At the vdW-DF-cx level, the (11$\bar{2}$0) rhombohedral AlBN$_2$ surface (R3m) (t$_{film}$ = 5.7 Å) shows an ionization potential of 5.39 eV. At the r2SCAN level, the (010) surface of Zn3SSe2 (Cc) (5.9 Å film) shows an ionization potential of 5.96 eV. At the HSE06 level, a (010)-oriented film of LuYO$_4$ (thickness: approx. 7 Å, indexing: ordered cell, substitution: La for outermost Lu) shows an ionization potential of 4.93 eV. According to PBEsol, the (100) surface of Mg2AgAlSe4 (I-42m) (11.9 Å film) has an ionization potential of 5.93 eV. At the PBEsol level, the (110) tetragonal BeGeSb$_2$ surface (I$\bar{4}$2d) (t$_{film}$ = 10.3 Å) shows an ionization potential of 4.58 eV. According to r2SCAN+D3(BJ), a sheet of MgSn4ZnO6 (Cm) (1 layer) (remark: doubtful) has an ionization potential of 5.33 eV. At the vdW-DF3-opt2 level, the (11$\bar{2}$0) rhombohedral In$_3$Ga$_2$P$_4$Sb surface (R3m) (t$_{film}$ = 8.2 Å) shows an ionization potential of 5.22 eV. At the PBEsol level, the (001) surface of NaSO4 (P-1) (11.5 Å film) shows an ionization potential of 7.23 eV. At the PBE0@PBE level, an ultrathin sheet of orthorhombic Ge$_2$SSe (Pmc2$_1$) (4 monolayers) (remark: doubtful) shows an ionization potential of 4.82 eV. In experiments on Ge2SSe (alloy, Pnma), the ionisation energy is 5.6 eV (XPS). According to LDA, the (100) surface of RbKCaH4 (I4mm) (11.0 Å film) has an ionization potential of 4.08 eV. According to r2SCAN, the (0001) hexagonal YH$_3$O$_3$ surface (t$_{film}$ = 8.7 Å) has an ionization potential of 5.64 eV. According to OFR2, a (0001)-oriented surface of hexagonal CdO (cadmium oxide) (P6$_3$/mmc) (t$_{film}$ = 9.5 Å) has an ionization potential of 5.21 eV. At the HSE06 level, the (11$\bar{2}$0) trigonal BaIrAlO$_6$ surface (P312) (t$_{film}$ = 5.1 Å) shows an ionization potential of 6.94 eV. At the LDA level, the (11$\bar{2}$0) rhombohedral KInSbH surface (R3m) (t$_{film}$ = 11.3 Å) shows an ionization potential of 4.04 eV. At the HSE06 level, a substitutional arsenic impurity at the phosphorus site ($\mathrm{As_{P}}$) in a sheet of NaAlP$_2$Se$_6$ (12.5% As substitution) shows an ionization potential of 6.77 eV. According to LDA, the (10-10) surface of LiInSe2 (R-3m) (6.7 Å film) has an ionization potential of 5.89 eV. According to TM, the (010) monoclinic Ti$_2$Te$_3$ surface (C2/m) (t$_{film}$ = 7.5 Å) has an ionization potential of 4.41 eV. According to HSE12s, the (100) tetragonal Cd$_4$HgTe$_5$ surface (I$\bar{4}$m2) (t$_{film}$ = 9.2 Å) has an ionization potential of 5.73 eV. At the HSE06+D3 level, an ultrathin sheet of monoclinic CoAsO$_4$ (C2/m) (4 monolayers) shows an ionization potential of 9.48 eV. At the HSE06 level, the (010) monoclinic Ag$_2$HgGeS$_3$Te surface (Cm) (t$_{film}$ = 12.0 Å) shows an ionization potential of 6.31 eV. At the rev-vdW-DF2 level, an ultrathin sheet of trigonal SnP$_2$O$_6$F$_2$ (P$\bar{3}$) (1 monolayer) shows an ionization potential of 8.88 eV. According to BLYP, the (11$\bar{2}$0) rhombohedral MgPb$_3$SnS$_5$ surface (R3m) (t$_{film}$ = 6.1 Å) has an ionization potential of 4.13 eV. According to rMS-RPBEl, the (100) surface of BaCrO4 (Pnma) (4.5 Å film) has an ionization potential of 6.56 eV. At the r2SCAN-L level, a sheet of Ga4Se3S (Pmc21) (1 layer) (remark: doubtful) shows an ionization potential of 6.00 eV.